DFT results

Measurements on Pr2Ga (Pnma) find a volume of 28.10 Å³/atom (diffraction). r2SCAN+rVV10 gives Pr2Ga (Pnma) a volume of 28.4 Å³/atom. r2SCAN meta-GGA gives La₂TeS₂ (P3̄m1, no. 164) a volume of 30.5 Å³/atom. Experimentally, GaSe (P63/mmc) has a volume of 24.24 Å³/atom (diffraction). HSE06+D3 gives 2H beta-gallium selenide a volume of 23.7 Å³/atom. r2SCAN meta-GGA gives calcium bismuth telluride (CaBi₂Te₄) (R3̄m, no. 166) a volume of 35.7 Å³/atom. r2SCAN meta-GGA gives the Mn-Fe compound Mn₂Fe₅ (P1̄, no. 2) a volume of 12.4 Å³/atom. r2SCAN meta-GGA predicts that SrPrCo4P4 (P4/mmm) has a volume of 16.0 Å³/atom. HSEsol gives Tl₂CS₃ (thallium(I) trithiocarbonate) (C2/c, no. 15) a volume of 25.3 Å³/atom. r2SCAN meta-GGA predicts that bismuth osmium oxide (Bi₆OsO₁₂) (P1̄, no. 2) has a volume of 15.2 Å³/atom. HSE06 hybrid DFT gives ordered In₀.₅Al₀.₅Se (I4/mcm, no. 140) a volume of 25.8 Å³/atom. r2SCAN0 predicts that yttrium platinum fluoride (YPtF₇) (P2₁/c, no. 14) has a volume of 13.8 Å³/atom. r2SCAN meta-GGA predicts that Li6V2O7 (P-1) has a volume of 8.9 Å³/atom. r2SCAN meta-GGA gives BeCdGe₂P₄ (I4̄, no. 82) a volume of 19.9 Å³/atom.